Benchmark for TbCd3 (Cmcm)

Volume. Experiment gives 23.16 Å³/atom (diffraction). Calculations give 23.31 Å³/atom with DFT-r2SCAN and 23.98 Å³/atom with DFT-PBE.